Within GGA-PBE, HfSb in Pm-3m (in the HfPb lattice) is found to have an electronic DOS in a window of about ±0.2 eV centered on the Fermi energy of 1.161 states/eV per atom and a mean magnitude of the group velocity on the Fermi surface of 4.281 10⁵ m/s.
AlMoN2 in P-3m1 was studied in GGA-PBE, where its electronic DOS in a window of about ±0.2 eV centered on the Fermi energy equals 0.291 states/eV per atom and its mean magnitude of the group velocity on the Fermi surface equals 6.336 10⁵ m/s.
Within MS2, SnGe in P63mc is found to have an electronic DOS in a window of about ±0.2 eV centered on the Fermi energy of 0.024 states/eV per atom.
Measurements on unstrained BiFeO3 (rhombohedrally distorted perovskite, R3c) find an ordered moment of 4.11 μB (single crystal, for Fe). rhombohedral BiFeO3 in R3c (+0.5% uniaxial strain along [11-20]) was studied in GGA-PBE (remark: not the ground state), where its electronic DOS in a window of about ±0.2 eV centered on the Fermi energy equals 0.604 states/eV per atom, its spin polarization near EF equals -57.13 %, its largest atomic spin magnetic moment equals 3.363 Bohr magnetons, its elastic strain energy equals 0.093 meV/atom and its applied uniaxial stress (σ > 0 for tension) equals 0.584 GPa.
Within GGA-PBE, CrMoC2 in P4/mmm (in the CrTaC2 lattice) is found to have an electronic DOS in a window of about ±0.2 eV centered on the Fermi energy of 0.424 states/eV per atom, a mean magnitude of the group velocity on the Fermi surface of 4.112 10⁵ m/s, a spin polarization near EF of -5.55 % and a largest atomic spin magnetic moment of 2.324 Bohr magnetons.
HfMoN2 in P-6m2 was studied in optB88-vdW, where its electronic DOS in a window of about ±0.2 eV centered on the Fermi energy equals 0.648 states/eV per atom and its mean magnitude of the group velocity on the Fermi surface equals 2.830 10⁵ m/s.
Nb6InSn in Pm-3 was studied in revPBE (remark: doubtful: the k-mesh, or the interpolation on it, may be too coarse), where its electronic DOS in a window of about ±0.2 eV centered on the Fermi energy equals 1.556 states/eV per atom.
Within r²SCAN, ReNi2Zn in Pmmm is found to have an electronic DOS in a window of about ±0.2 eV centered on the Fermi energy of 0.760 states/eV per atom and a mean magnitude of the group velocity on the Fermi surface of 2.757 10⁵ m/s.